Computed values

formula  space group  system  functional  remark  result  measured
ScLi(100) surface  P4/nmm  thickness t = 9.6 Å  PBEsol  -  average nearest-neighbour interatomic distance 2.970 angstrom; slab thickness between the outermost nuclei 8.410 angstrom; shortest nearest-neighbor distance 2.825 angstrom  -
Si9C(11-20) surface  R3m  thickness t = 5.5 Å  PBEsol  -  electron work function 5.01 eV  -
Mo3NbS7Se  P3m1  Sb_S center (site 6 of 7), 1/21 substitution  MACE-MPA-0 (machine-learned potential)  doubtful: it includes the strain energy of another functional's geometry  ΔE_sub 1.41 eV  -
Al2GaIn3N6  P3m1  neutral Ga_Al center (site 1 of 2), 36-atom cell, μi = μi(pure element)  SevenNet-l3i5 (machine-learned potential)  -  defect formation enthalpy ΔHf 1.57 eV  -
yttrium hexaboride  Pm-3m  La_Y center, 1/4 substitution  r²SCAN  -  N(E) within ~0.4 eV of EF 0.119 states/eV per atom  -
WMoS2Se2  P3m1  under -1.5% of biaxial strain in the (0001) plane  PBE+D3(BJ)  -  cell parameter a 3.165 angstrom; c lattice constant 12.48 angstrom  -
SnS2  I41/amd  P substituting for S, 1 in 16  PBEsol  -  theoretical maximum bandgap in the neighbourhood of the Fermi energy 0.317 eV; theoretical gap between the highest occupied and lowest unoccupied levels 0.020 eV  undoped SnS2 (P-3m1): band gap = 2.28 eV (single crystal, XPS and inverse photoemission)
antifluorite lithium selenide  -  As_Se center, 1/16 substitution  revPBE  -  theoretical maximum bandgap in the neighbourhood of the Fermi energy 3.077 eV; theoretical gap between the highest occupied and lowest unoccupied levels 0.000 eV  -
Zn3Si2GeP6  P31m  -  r²SCAN  -  volumetric mass density 3.641 g/cm³; average nearest-neighbour interatomic distance 2.260 angstrom; cell parameter a 6.553 angstrom; c lattice constant 6.265 angstrom; average distance d_avg from Zn to the 4 nearest atoms 2.323 angstrom  -
Zn2MgO3  P3m1  Au_Mg center, biaxial ε∥ = +0.75% in (0001) ({111} in cubic indices), 1/4 substitution  WC  doubtful: it includes the strain energy of another functional's geometry  ΔE_sub 7.12 eV  -
orthorhombic barium fluoride  Pnma  -  PBE+D3(BJ)  -  atomic volume 18.7 Å3/atom  BaF2 (Fm-3m): volume = 19.86 Å³/atom (diffraction)
alpha-lead monoxide  P4/nmm  2D sheet, number of layers: 2  HSE06@PBE  -  IP 5.02 eV  -
hcp rhenium(11-20) surface  -  thickness t = 5.5 Å  PBE  -  electron work function 4.64 eV  work function = 5.08 eV (single crystal, (11-20) face, clean surface, field emission)
NaRbH2O2  Pm  F_O center (5-fold site), ε_biaxial = +1%, strain plane (001) in the ordered-cell basis, F doping level 12.5%  PBE  -  d_avg (doped site to nearest atom) 0.977 angstrom; lattice volume change on a per-atom basis 8.596 %  -
Hf4SeS3Te4  P3m1  -  LDA  -  N(E) within ~0.4 eV of EF 0.218 states/eV per atom  -
titanium diantimonide  I4/mcm  -  r²SCAN  doubtful  N(E) within ~0.2 eV of EF 0.252 states/eV per atom  -